How well do first-principles methods describe NaInAs2O7 (C2/c)?

### Volume
| source | value | notes |
|---|---|---|
| r2SCAN | 13.38 Å³/atom | calculated |
| lab | 13.10 Å³/atom | 293 K, diffraction |